formula; space group; case; method; remark; result; measured
CaIn2SnO6; R3, #146; -0.75% (10-10) biaxial strain; HISS; -; computed E_g 4.36 eV; -
SnPt3Ge2; P6/mmm, #191; -; PET-OMat-S (machine-learned potential); doubtful: it relaxed to a cell whose proportions differ from the given one's by over 8%; compression modulus 137 GPa; -
HfNbSe2Te2; P-3m1, #164; -; rVV10; -; "C33 49.40 GPa; C44 15.29 GPa; Hill-averaged Poisson ratio 0.236"; -
rutile vanadium dioxide; P42/mnm, #136; -; PBEsol+DMFT; -; "largest screened d-shell local moment in the paramagnetic phase 0.646 μB; largest instantaneous d-electron local moment 1.572 μB; quasiparticle mass renormalisation 2.024"; -
In2Ga2AlSb5; Imm2, #44; -; r²SCANh; -; V/N 31.1 A^3/atom; -
WPt3; Pm-3m; -; AM05; -; lowest zone-center optical phonon frequency (negative if imaginary) 105.8 cm^-1; -
Pd3Al; P63/mmc, #194; in the Ag3Al lattice; DFT (LDA); -; electronic density of states near the Fermi level (within about 0.2 eV) 0.913 states/eV per atom; -
HfTiNi6; P-6m2; -; AM05; doubtful: the average over energy may be far from the value at the Fermi level itself, and can even change the other way; electronic density of states near the Fermi level (within about 0.2 eV) 0.306 states/eV per atom; -
SrCdAsI; R-3m; -; PET-OMat-S+D3(BJ) (machine-learned potential); without LO-TO splitting; highest Γ-point phonon frequency 177 cm^-1; -
Zr4PdPt3Ge4; P-43m, #215; -; PBEsol+DMFT; -; computed E_g 0.95 eV; -
Cu6ZnAl; P-6m2, #187; -; r²SCAN+D4; -; V/N 11.8 A^3/atom; -
TeO2; Fdd2; -; r²SCAN+rVV10; -; computed E_g 3.48 eV; TeO2 (P41212): band gap = 3.58 eV (powder, 295 K, diffuse reflectance)
Sc2HfN; Immm; -; PET-OMAD-S (machine-learned potential); -; compression modulus 99 GPa; -
2-manganese tetraphosphide; -; -2% (010) biaxial strain; DFT-PBEsol; -; "ΔE vs. the undeformed cell 15.52 meV atom⁻¹; mean in-plane stress σ_∥ (positive = tensile) -9.125 GPa"; -
Nb2ZnC; P63/mmc, #194; -1% (10-10) biaxial strain; DFT-r2SCAN; -; lowest zone-center optical phonon frequency (negative if imaginary) 70.54 cm^-1; -
InGa3N4; Pmm2, #25; -; SevenNet-0 (machine-learned potential); -; V/N 12.7 A^3/atom; -